Calculated properties

| Compound | Symmetry | System | measured | Method | Remark | Result |
|---|---|---|---|---|---|---|
| intermetallic TiPdZn<sub>2</sub> | P4/mmm, tetragonal | indium-on-zinc substitution (InZn), doped with 12.5% indium | - | GGA-PBEsol | - | near-Fermi-level density of states (DOS, window half-width ≈ 0.4 eV) 0.727 states/eV per atom |
| ordered Cs<sub>0.75</sub>Rb<sub>0.25</sub>Cl | Pm-3m, cubic | - | - | GGA-PBEsol | - | crystal density 3.265 g cm⁻³; nearest-neighbor distance averaged over all atoms 3.414 Å; unit cell dimension a 6.828 Å; mean interatomic distance between cesium and its 6 nearest neighbouring atoms 3.414 Å; mean interatomic distance between rubidium and its 6 nearest neighbouring atoms 3.414 Å |
| Sr3CrN3 | P63/m | (0001) surface, 10.5 Å film | - | GGA-PBE | doubtful | EA 2.26 eV |
| intermetallic RhCo(11-20) surface | P-6m2, hexagonal | 3.9 Å thick film | - | GGA-PBEsol | - | nearest-neighbor distance averaged over all atoms 2.376 Å; slab thickness between the outermost nuclei 2.549 Å; min. internuclear distance 2.210 Å |
| B<sub>2</sub>AsSb(11-20) surface | R3m, rhombohedral | 3.6 Å thick film | - | GGA-PBE | - | theoretical direct band gap 1.449 eV |
| orthorhombic BaF2 | Pnma | - | BaF2 (Fm-3m): volume 19.86 Å³/atom (diffraction) | PBE+D3(BJ) | - | mean atomic volume 18.7 Å³ per atom |
| cesium osmium oxide CsOs<sub>2</sub>O<sub>6</sub> | I4<sub>1</sub>/amd, tetragonal | strontium-on-cesium substitution (SrCs), site fraction 1/4 | - | GGA-PBEsol | doubtful: it includes the strain energy of another functional's geometry | ΔE<sub>sub</sub> -1.42 eV |
| LaSi<sub>2</sub>NbO<sub>8</sub>(100) surface | I-4m2, tetragonal | 10.4 Å thick film | - | HSE06@PBE | - | theoretical E<sub>g</sub> 4.26 eV |
| zinc selenide (ZnSe) | - | (110) surface plane, 11.9 Å thick film | surface energy 0.6 J/m² ((110) face, fracture energy, fracture experiments) | GGA-PBEsol | - | specific surface energy 0.41 J m-2 |
| intermetallic CoAg(11-20) surface | R-3m, rhombohedral | 9.5 Å thick film | - | revPBE | - | magnetization M 0.90 μ_B/atom |
| zirconium tantalum carbide ZrTa<sub>3</sub>C<sub>4</sub> | Pm-3m, cubic | neutral vacant tantalum site (VTa), 32-atom simulation cell, with respect to the elemental phases | - | PET-MAD-S 1.6 (machine-learned potential) | - | formation enthalpy 4.96 eV |
| ordered Nb<sub>0.8</sub>Ta<sub>0.2</sub>C | Amm2, orthorhombic | - | - | PET-MAD-S 1.6 (machine-learned potential) | - | mean atomic volume 11.6 Å³ per atom |
| willemite-II Si3N4 | I-43d | neutral Si vacancy, 28-atom cell | undoped Si3N4 (amorphous): band gap 5.0 eV (stoichiometric) | HSE06 hybrid DFT | - | theoretical width of the largest electronic gap close to E<sub>F</sub> 3.003 eV; theoretical energy separation between the highest filled and lowest empty states 1.486 eV; M<sub>tot</sub> per cell 4 Bohr magnetons; maximum site-projected spin moment 0.532 Bohr magnetons |
| AlB<sub>5</sub>As<sub>6</sub> | Pm, monoclinic | - | - | GGA-PBEsol | - | mean atomic volume 15.1 Å³ per atom |
| L10 FeNi(110) surface | - | 5.2 Å thick film | - | GGA-PBEsol | - | specific surface energy 2.74 J m-2 |
| CoAs | Pnma | Ga substituting for As, 1 in 16 | - | r²SCAN+rVV10 | doubtful: the average over energy may be far from the value at the Fermi level itself, and can even change the other way | spin polarization ratio near the Fermi energy 21.63 % |